{"compound": "tetragonal BaO2", "method": "DFT (PBEsol)", "volume [Å³/atom]": 16.0, "lab value": "volume = 16.33 Å³/atom (diffraction)"}